First-principles data

Ti2Cu3Ag3 (No. 25) by DFT (r2SCAN) -> a 4.479 Å, b-axis lattice constant 5.703 Å, lattice constant c 4.662 Å, volumetric mass density 8.507 g cm⁻³, average nearest-neighbor distance 2.679 Å, shortest Ti nearest-neighbour distance 2.692 Å
NbRh (No. 51) by hybrid DFT (HSE06) -> electronic DOS in a window of about ±0.2 eV centered on the Fermi energy 0.706 states/eV per atom, average Fermi velocity 5.127 10⁵ m/s
Ba2AuCuP2 (No. 187), at 6 GPa by DFT-LDA -> calculated band gap 0.00 eV
ScNb2O6 (No. 4) by DFT (PBEsol) -> volume 11.8 Å^3/atom
HfFeRhAl (No. 216) by hybrid DFT (HSE06) -> calculated band gap 1.09 eV
C4H9PO4S (No. 7) by HSE06+D3 -> calculated minimum vertical band gap 5.496 eV
Hf6RuRh (I4/mmm) by r2SCAN+SOC -> electronic DOS in a window of about ±0.2 eV centered on the Fermi energy 0.962 states/eV per atom
Sn3SeTe2 (I4/mmm), +1.5% uniaxial strain along [001] by PET-MAD-S 1.6 (machine-learned potential) -> volume 31.3 Å^3/atom
Co6Ga5Al (No. 65) by MACE-MPA-0 (machine-learned potential) -> lowest zone-centre optic mode frequency (negative when imaginary) 112.7 cm-1
Cu2HgPbSeTe3 (Cm) by N12 -> volume 29.4 Å^3/atom
Sc4InSeS2 (No. 10) by vdW-DF2 -> electronic DOS in a window of about ±0.2 eV centered on the Fermi energy 0.573 states/eV per atom
Ga6AlPSb6 (Imm2), -3% biaxial strain in the (001) plane, other dimensions held by r2SCAN+rVV10 -> CBM effective mass 0.27 m₀
Ti6PdPt (No. 200) by OFR2 -> electronic DOS in a window of about ±0.2 eV centered on the Fermi energy 1.260 states/eV per atom
Hf3SSe2Te3 (P3m1), +1.6% biaxial strain in the (0001) plane by r2SCAN+rVV10 -> perpendicular strain ε_⊥ along the (0001) normal -0.906 %
C11H20P2O3 (P1) by rVV10 (remark: doubtful: the result may have an error that comes from the set-up or the analysis) -> mean radius of the first coordination shell around the phosphorus site 1.783 Å
copper indium telluride (CuInTe2) (No. 122) by DFT (r2SCAN) -> a 6.233 Å, lattice constant c 12.48 Å, volumetric mass density 5.938 g cm⁻³, average nearest-neighbor distance 2.645 Å, d_min(Cu–any atom) 2.585 Å; vs experiment: a = 6.179, c = 12.36 Å, density = 6.1 g/cm³ (chalcopyrite)
PbVF6 (No. 148) by DFT (PBEsol) (remark: doubtful) -> largest on-site spin moment 0.774 Bohr magnetons
TiZrCr (No. 74) by MACE-MPA-0 (machine-learned potential) -> formation enthalpy 0.04 eV/atom
Cs2SnBr4I2 (I4/mmm), on the lattice of Cs2SnCl4I2 by HSEsol -> calculated band gap 1.33 eV; vs experiment: Cs2SnBr4I2 (alloy, Fm-3m): band gap = 1.63 eV (film, from diffuse reflectance spectra)
MgErCu2 (No. 225) by PET-OMat-S (machine-learned potential) (remark: not the ground state; without LO-TO splitting) -> highest-frequency Γ mode without LO–TO splitting 227 cm-1
AuAlGeSe4 (No. 82) by MACE-MPA-0 (machine-learned potential) -> volume 25.7 Å^3/atom
WMn2 (No. 227) by DFT (PBEsol) -> volume 12.0 Å^3/atom
Sr2CaRuO6 (No. 87), ε_biax = -0.8% in the (001) plane by MACE-MPA-0 (machine-learned potential) -> volume 14.0 Å^3/atom
Sc4S3 (No. 65), ε_biax = -4.5% in the (001) plane by DFT (r2SCAN) -> volume 18.2 Å^3/atom